Calculated properties

With DFT-r2SCAN, we obtain for HfNb2Pd5Pt4 in I4/mmm, tetragonal a unscreened plasma energy of free electrons of 4.11 eV, a least unscreened plasma energy over polarisations of 3.28 eV, a lowest plasmon of 21.94 eV, a sunlight absorbed by an opaque piece of 45 %, a daylight through a 10 nm film of 16 % and a width of hyperbolic range of 0.00 eV.

With r²SCAN+rVV10, we obtain for Cs4Au6S5 in P31m, trigonal a mean electron mass of 0.72 electron masses.

With DFT-r2SCAN, we obtain for Ca2PtP in Amm2, orthorhombic a states at the Fermi level per eV per atom of its element (Ca 3d) of 0.51, a states at the Fermi level per eV per atom of its element (Pt 5d) of 0.21 and a states at the Fermi level per eV per atom of its element (P 3p) of 0.36.

Calculations on Sr2CaZn9 in R-3m, rhombohedral with DFT-r2SCAN (remark: metallic, and in good metals electrons carry most of the heat) yield a bulk over shear modulus of 2.37, a longitudinal sound speed of 3.84 km/s, a transverse sound speed of 2.00 km/s, a mean sound speed of 2.23 km/s, a Debye temperature of 247 K and a minimum lattice thermal conductivity of 0.60 W/(m K).

Calculations on BaPdF4 in I4/mcm, tetragonal with DFT-r2SCAN yield a hole mass (in the ab plane) of 9.6 m_e and a hole mass (along c) of 34 m_e.

In experiments on Tl2Cu2SnS4 (Ibam), the band gap is 1.4 eV (powder). Calculations on Tl2Cu2SnS4 in Ibam, orthorhombic with DFT-HSE06 yield a calculated least direct gap of 1.55 eV, a calculated band gap with spin-orbit coupling of 0.91 eV and a calculated least direct gap with spin-orbit coupling of 1.39 eV.

Calculations on CeTh4O10 in R-3m, rhombohedral with DFT-r2SCAN yield an electrons per atom (filled shells, Th 5f) of 0.6, a band centre from the valence band top (filled shells, Th 5f) of -1.23 eV, an electrons per atom (filled shells, O 2p) of 4.7 and a band centre from the valence band top (filled shells, O 2p) of -1.58 eV.

With DFT-r2SCAN, we obtain for Cu7As in Fm-3m, cubic a colour CIELAB (L*) of 88, a colour CIELAB (a*) of 1, a colour CIELAB (b*) of 5 and a colour CIELAB (C*) of 5.

Calculations on Zr3Pt2AuZn3 in P-62m, hexagonal with DFT-r2SCAN yield a nearest neighbours (Au–Zn) of 2.63 Å, a nearest neighbours (Pt–Zn) of 2.67 Å and a nearest neighbours (Zr–Pt) of 2.81 Å.

Calculations on Zr5ZnGe3 in P63/mcm, hexagonal with DFT-r2SCAN yield an interband ε2 (3 eV) of 14 and an interband ε2 (5 eV) of 12.

With DFT-r2SCAN, we obtain for CmIrO4 in P21/c, monoclinic a volume of 12.7 Å³ per atom.

Calculations on Pb2Ge(SeO3)4 in P21/c, monoclinic with DFT-r2SCAN yield a distance to the next valence band of 0.00 eV.

Calculations on FeCu2Zn in P4mm, tetragonal with DFT-r2SCAN yield a mean Bader basin volume (Fe) of 11.9 Å³, a mean Bader basin volume (Cu) of 12.0 Å³ and a mean Bader basin volume (Zn) of 12.3 Å³.

With DFT-r2SCAN, we obtain for Ni2Pt6Al in P42/mnm a states at the Fermi level of 0.64 per eV per atom.

Calculations on C30H30CoF6N6O2 in P-1, triclinic with r²SCAN+rVV10 yield a magnetisation of 0.049 T.

Calculations on Mn2Pd2Au in C2/m, monoclinic with DFT-r2SCAN yield a mean Bader basin volume (Mn) of 11.4 Å³, a mean Bader basin volume (Pd) of 17.2 Å³ and a mean Bader basin volume (Au) of 19.5 Å³.

Calculations on SrFe2As2 in I4/mmm with DFT-r2SCAN yield a net moment of 0.00 μB per atom.

With DFT-HSE06, we obtain for Sm(SeO3)Cl in Pnma (remark: 4f levels left out) a calculated band gap of 6.04 eV.

Calculations on AcPt2Si2 in P4/nmm, tetragonal with DFT-r2SCAN yield a mean Bader basin volume (Ac) of 22.4 Å³, a mean Bader basin volume (Pt) of 23.3 Å³ and a mean Bader basin volume (Si) of 13.5 Å³.

With DFT-r2SCAN, we obtain for MgMnIn4S8 in R3m, rhombohedral an energy above hull of 18 meV/atom, a cohesive energy of 3.68 eV/atom and a density of 4.22 g/cm³.

Calculations on La2Ir2Te in P63/mmc, hexagonal with r²SCAN+rVV10 yield a bulk modulus of 96 GPa.

With DFT-r2SCAN, we obtain for CaLaPtGe2 in C2/m, monoclinic an electrons per atom (filled shells, La 5d) of 2.0, a band centre from the Fermi level (filled shells, La 5d) of -2.47 eV, an electrons per atom (filled shells, La 4f) of 0.2, a band centre from the Fermi level (filled shells, La 4f) of -1.71 eV, an electrons per atom (filled shells, Pt 5d) of 9.0 and a band centre from the Fermi level (filled shells, Pt 5d) of -3.35 eV.

Calculations on C10H6N2O4 in P-1, triclinic with r²SCAN+rVV10 yield a mean Bader basin volume (C) of 10.0 Å³, a mean Bader basin volume (H) of 5.9 Å³, a mean Bader basin volume (O) of 15.9 Å³ and a mean Bader basin volume (N) of 7.1 Å³.

Calculations on RhIrO4 in I41md, tetragonal with DFT-r2SCAN yield a states at Fermi level with spin-orbit coupling of 0.53 per eV per atom and a cohesive energy with spin-orbit coupling of 4.83 eV/atom.